Calculated properties

We ran r²SCAN on ordered In$_{2}$S$_{0.5}$Se$_{0.5}$ (C2/m) (-1% biaxial strain in the (001) plane) and found that its volume is 26 Å³ per atom.
When K$_{2}$PdH$_{6}$ (Fm-3m) is calculated with r²SCAN, the volume is 15 Å³ per atom.
When Cr$_{3}$WSb$_{8}$ (P422) is calculated with HSE, the volume is 22 Å³ per atom.
We ran r²SCAN on Na2YAgI2Br4 (P1) and found that its volume is 33 Å³ per atom.
We ran rigid-ion Morse (force field) on CsCl-type SrO and found that its volume is 15 Å³ per atom. As measured, SrO (Fm-3m) has a volume of 17.19 Å³/atom (298 K, diffraction).
When TlSb$_{2}$O$_{4}$Br (P4/mmm) is calculated with HSE, the volume is 16 Å³ per atom.
We ran HSE on SnPb2SiO8 (C2/m) and found that its volume is 12 Å³ per atom.
We ran PET-OMat-S (machine-learned potential) on NbV$_{5}$ (Cmmm) and found that its volume is 14 Å³ per atom.
When CaLu2Ru (P4/mmm) is calculated with PET-OMat-S (machine-learned potential), the volume is 27 Å³ per atom.
When Mg$_{2}$Zn$_{2}$S$_{3}$Te (R3m) is calculated with r²SCAN, the volume is 23 Å³ per atom.
When SrMg$_{2}$N$_{2}$ (P-3m1) (+0.75% uniaxial strain along [1-100]) is calculated with PET-OMat-S (machine-learned potential), the volume is 15 Å³ per atom.
When Ca4TeSBr2 (P2/m) is calculated with PET-OMat-S (machine-learned potential), the volume is 28 Å³ per atom.